- hexagonal tripotassium antimonide, under 3 GPa pressure: PBEsol+SOC calculated E_g (direct) 0.584 eV; vs measured: K3Sb (α, P63/mmc) at ambient pressure: band gap = 1.1 eV
- Rb₄SeS₄ (P-43m, cubic), applied [110]–[001] shear of +3%: PBE strain energy 0.500 meV/atom, shear stress σ_s 0.149 GPa
- ZnPbS₂ (P3m1, trigonal): PBE calculated E_gap 0.93 eV
- Ni₂RuPtSi₄ (Pm, monoclinic): MACE-MPA-0 (machine-learned potential) formation energy -0.57 eV per atom
- rutile-type nickel difluoride, -2.4% isotropic strain within the (001) plane: LAK highest spin moment of any atom 1.756 μ_B; vs measured: unstrained NiF2 (rutile, P42/mnm): ordered moment = 2 μB (for Ni)
- alpha-pentatantalum trisilicide (I4/mcm, tetragonal), +2.4% isotropic strain within the (001) plane: PBEsol a 6.662 Å, c 11.62 Å, D_calc 12.74 g/cm3, avg. NN distance r_NN 2.585 Å, smallest first-neighbour distance of silicon 2.456 Å, longest Si–X distance (X = first-shell neighbor) 2.904 Å; vs measured: unstrained Ta5Si3 (I4/mcm): density = 13.06 g/cm³ (X-ray); unstrained Ta5Si3 (tetragonal, second form, I4/mcm): a = 6.503, c = 11.849 Å
- Ni3Sn4 (C2/m): PBE electronic DOS in a window of about ±0.2 eV centered on the Fermi energy 0.438 states/eV per atom
- TlSbSTe (Pmm2): rVV10 a 4.363 Å, b 6.183 Å, c 13.39 Å, D_calc 6.699 g/cm3, avg. NN distance r_NN 2.960 Å
- Ga₃ScC₃ (P6₃/mmc, hexagonal): PBE formation energy 0.06 eV per atom
- AlCl3 (P321): PBE formation energy -1.31 eV per atom; vs measured: AlCl3 (hexagonal): formation enthalpy = -704.2 kJ/mol (298 K)
- ordered Si₀.₅Ge₀.₅ (I-4m2, tetragonal): PET-OMat-S (machine-learned potential) formation energy 0.02 eV per atom
- NiCo₂Fe (P4/mmm, tetragonal), lattice parameters set to FePt₂Ni values: LDA electronic DOS in a window of about ±0.2 eV centered on the Fermi energy 1.219 states/eV per atom, near-E_F spin polarization -73.73 %, highest spin moment of any atom 2.772 μ_B
- Ga₂InAs₂Sb (Imm2, orthorhombic): LDA (remark: doubtful) Voigt–Reuss–Hill shear modulus 34.36 GPa, VRH-averaged elastic modulus E 86.86 GPa, ν_VRH 0.264, empirically predicted hardness H_V 5.189 GPa, polycrystalline longitudinal elastic wave velocity v_l 4.351 km s⁻¹, shear sound speed (polycrystalline) 2.464 km s⁻¹
- CoAuNi2Ge4 (Pm): PBE average volume per atom 14.9 Å³ per atom
- L10 PtNi, spin-restricted: r2SCAN electronic DOS in a window of about ±0.4 eV centered on the Fermi energy 1.600 states/eV per atom
- PbSiCSn (Pmm2, orthorhombic), lattice parameters set to GeSiCSn values: PBE (remark: doubtful) mean carrier speed at the Fermi energy 8.261 10⁵ m/s
- ordered In₀.₂₅Al₀.₇₅Sb (R3m, rhombohedral): HSEsol calculated E_g (direct) 1.524 eV
- β-trisilicon tetranitride: LDA (remark: without LO-TO splitting) highest phonon wavenumber at q = 0 (without LO–TO splitting) 1054 cm^-1; vs measured: highest zone-centre phonon = 1047 cm⁻¹ (Raman)
- TiTaSi₂ (Cmmm, orthorhombic), under biaxial strain of +1.6% in the (010) plane, other dimensions fixed: PET-OMAD-S (machine-learned potential) strain energy 10.12 meV/atom, average in-plane stress (tensile positive) 6.516 GPa
- InB₂Sb₃ (Fmm2, orthorhombic): r2SCAN (remark: doubtful: it includes the strain energy of another functional's geometry) formation energy 0.69 eV per atom
- BiNbLi₂O₆ (R3, rhombohedral): SevenNet-l3i5 (machine-learned potential) average volume per atom 12.4 Å³ per atom
- VTaS₅ (Pm, monoclinic), under 1 GPa pressure: PBE electronic DOS in a window of about ±0.2 eV centered on the Fermi energy 0.588 states/eV per atom, near-E_F spin polarization 22.16 %
- TiNb2CN2 (P3m1): PBEsol electronic DOS in a window of about ±0.2 eV centered on the Fermi energy 0.445 states/eV per atom
- WC-type niobium(III) nitride: optB86b-vdW average volume per atom 11.0 Å³ per atom; vs measured: volume = 10.44 Å³/atom (diffraction)
- PbSbS2Br (C2/m), +1% uniaxial strain along [100]: WC average volume per atom 28.2 Å³ per atom
- ReWS₄ (P2₁/m, monoclinic), under 6 GPa pressure: PBE+D3(BJ) a 5.611 Å, b 3.120 Å, c 11.24 Å, D_calc 8.495 g/cm3, avg. NN distance r_NN 2.375 Å, avg. NN distance at the S site (3 neighbors) 2.402 Å
- bismuth chromite (P4mm, tetragonal): LDA (remark: not the ground state; doubtful: it includes the strain energy of another functional's geometry) formation energy -1.65 eV per atom
- Rh₂CaO₄ (Fd-3m, cubic), +4.5% strain along [111], no Poisson relaxation: PBE avg. NN distance r_NN 2.133 Å, smallest first-neighbour distance of rhodium 2.103 Å, longest Rh–X distance (X = first-shell neighbor) 2.125 Å
- TiCoCuAl (P4mm), -0.8% biaxial strain in the (001) plane: PBEsol a 2.787 Å, c 6.495 Å, D_calc 6.496 g/cm3, avg. NN distance r_NN 2.493 Å, smallest first-neighbour distance of cobalt 2.465 Å, longest Co–X distance (X = first-shell neighbor) 2.510 Å
- Sr2TiNbO6 (P4/mmm), -2.4% biaxial strain in the (110) plane: LDA calculated E_gap 0.00 eV
- BaLaSn2O6 (R32): BLYP electronic DOS in a window of about ±0.2 eV centered on the Fermi energy 0.107 states/eV per atom
- ordered Mg₀.₅Zn₀.₅O (C2/m, monoclinic): PBEsol closest interatomic contact involving zinc 2.127 Å